Calculations on cubic perovskite O3SrTi with DFT (PBE) yield a volume of 12.2 Å³ per atom. Experimentally, it has a volume of 11.91 Å³/atom (diffraction). With DFT (PBEsol), we obtain for CdSe2Zn in P3m1, no. 156 (-0.5% (0001) biaxial strain) a lowest zone-centre optic mode frequency (negative when imaginary) of 38.63 cm-1. With PBE+U, we obtain for F2Mn4O9Ti2 in C2/m, no. 12 a net magnetic moment μ of 0.94 μB per atom. Calculations on TiRh in Pm-3m (on the lattice of FeRh) with CHGNet 0.3.0 (machine-learned potential) (remark: without LO-TO splitting) yield a highest Γ-point phonon frequency of 118 cm-1.